C6H7NO2 (P-1): theory against experiment

Volume
- lab: 9.00 Å³/atom (153 K, diffraction)
- calculated, r²SCAN+rVV10: 8.54 Å³/atom